DFT results

According to MACE-MPA-0 (a learned potential that was trained on PBE), at its own relaxed structure and not DFT's, bismuthinite (bismuth sulfide) [Pnma] has an enthalpy of formation of -0.4 eV atom⁻¹. When it is measured, the formation enthalpy is -143 kJ/mol (298 K).

At the r²SCAN0 level, KSb [P2_1/c] shows an enthalpy of formation of -0.6 eV atom⁻¹. Measurements on KSb (P21/c) find a formation enthalpy of -82.42 kJ/mol (298.15 K, National Bureau of Standards selected value).

According to r²SCAN0, Ag8SiS6 [Pna2_1] has an enthalpy of formation of -0.4 eV atom⁻¹.

According to optB88-vdW, C14 Mn2Hf [P6_3/mmc] has an enthalpy of formation of -0.3 eV atom⁻¹. Experiment gives it a formation enthalpy of -61 kJ/mol (give or take 0.021, by direct synthesis calorimetry).